GGA-PBEsol predicts that BaF4Mn (Cmc21) has a C33 of 67.4 GPa, a C44 of 19.1 GPa and a C66 of 21.6 GPa.

r2SCANh predicts that hexagonal close-packed Ti has a C33 of 214 GPa, a C44 of 67.1 GPa and a C66 of 64.3 GPa. Measurements on it find a C33 of 181 GPa (hcp), a C44 of 46.7 GPa (single crystal, 300 K) and a C66 of 35 GPa (hcp).

rev-vdW-DF2 predicts that rocksalt SeYb (Fm-3m) has a C33 of 150 GPa, a C44 of 29.4 GPa and a C66 of 29.4 GPa.

SCAN gives bcc Ba a C33 of 12.0 GPa, a C44 of 9.1 GPa and a C66 of 9.1 GPa. Measurements on Ba (Im-3m) find a C44 of 9.5 GPa (300 K, inelastic neutron scattering).

vdW-DF2 gives body-centered cubic V a C33 of 235 GPa, a C44 of 10.8 GPa and a C66 of 10.8 GPa. As measured, it has a C44 of 43.15 GPa (cubic, single crystal, 300 K).

GGA-PBEsol gives tetragonal InSe2Tl a C33 of 79.1 GPa, a C44 of 13.1 GPa and a C66 of 11.9 GPa. Measurements on InSe2Tl (I4/mcm) find a C33 of 83.54 GPa (single crystal, ultrasonic pulse-echo overlap), a C44 of 11.88 GPa (single crystal, ultrasonic pulse-echo overlap) and a C66 of 11.24 GPa (single crystal, ultrasonic pulse-echo overlap).

B3LYP predicts that yttrium gallium garnet (Ga5O12Y3) has a C33 of 272 GPa, a C44 of 93.5 GPa and a C66 of 93.5 GPa. In experiments on it, the C44 is 95.47 GPa (ultrasonic velocities).

PBE+D3 predicts that rutile MgF2 (P42/mnm) has a C33 of 193 GPa, a C44 of 52.1 GPa and a C66 of 93.6 GPa. In experiments on it, the C33 is 201 GPa (single crystal), the C44 is 55.2 GPa (single crystal, 298 K, ultrasonic pulse) and the C66 is 97.8 GPa (single crystal, 298 K, ultrasonic pulse).

revPBE+D3 gives hcp Re (P63/mmc) a C33 of 728 GPa, a C44 of 177 GPa and a C66 of 187 GPa. As measured, it has a C33 of 717 GPa (hexagonal, single crystal, 293 K, ultrasonic), a C44 of 161 GPa (hcp) and a C66 of 171.4 GPa (hexagonal, single crystal, 298 K).

r²SCAN gives ZnTe (F-43m) a C33 of 71.4 GPa, a C44 of 33.7 GPa and a C66 of 33.7 GPa. When it is measured, the C44 is 31.2 GPa (300 K).

optB86b-vdW gives CdSb (Pbca) a C33 of 68.4 GPa, a C44 of 11.8 GPa and a C66 of 19.3 GPa.

PBE+D3 gives jadarite (B3HLiNaO8Si) a C33 of 131 GPa, a C44 of 33.3 GPa and a C66 of 29.5 GPa.

HSE06 predicts that hcp Mg has a C33 of 72.7 GPa, a C44 of 22.2 GPa and a C66 of 18.1 GPa. Experimentally, it has a C33 of 62 GPa (hcp, 298 K), a C44 of 16.5 GPa (single crystal) and a C66 of 16.9 GPa (hexagonal, single crystal, 298 K).

optB86b-vdW gives rocksalt BaSe a C33 of 93.9 GPa, a C44 of 14.9 GPa and a C66 of 14.9 GPa.

revPBE predicts that B2 TiNi (Pm-3m) has a C33 of 172 GPa, a C44 of 47.6 GPa and a C66 of 47.6 GPa. Measurements on it find a C44 of 40 GPa (B2).

PBE0 gives AlC3Nb4 MAX phase a C33 of 368 GPa, a C44 of 182 GPa and a C66 of 174 GPa.

RPBE predicts that CsCl-type TmZn has a C33 of 90.0 GPa, a C44 of 45.8 GPa and a C66 of 45.8 GPa. When TmZn (Pm-3m) is measured, the C44 is 52.2 GPa (300 K).

RPBE gives 2H-SZn a C33 of 123 GPa, a C44 of 26.9 GPa and a C66 of 30.9 GPa. In the lab, SZn (P63mc) shows a C33 of 140 GPa (single crystal, ultrasonic), a C44 of 28 GPa (single crystal, ultrasonic) and a C66 of 32.4 GPa.

PBE0 gives orthorhombic HfO3Pb (Pbam) a C33 of 257 GPa, a C44 of 78.5 GPa and a C66 of 84.1 GPa.

PBE+D3 predicts that Cs2O12TeW3 (P63) has a C33 of 46.4 GPa, a C44 of 19.0 GPa and a C66 of 44.6 GPa.

BLYP gives pyrochlore O7Ti2Yb2 a C33 of 299 GPa, a C44 of 81.6 GPa and a C66 of 81.6 GPa.

vdW-DF2 gives Cr2GaC (P63/mmc) a C33 of 241 GPa, a C44 of 88.4 GPa and a C66 of 84.2 GPa.

r2SCAN+rVV10 predicts that wolframite InO4Ta has a C33 of 316 GPa, a C44 of 79.2 GPa and a C66 of 78.7 GPa.

revPBE+D3 gives zinc-blende AlAs (F-43m) a C33 of 111 GPa, a C44 of 54.0 GPa and a C66 of 54.0 GPa. Experiment gives AlAs (F-43m) a C44 of 59.5 GPa (zinc blende, 300 K).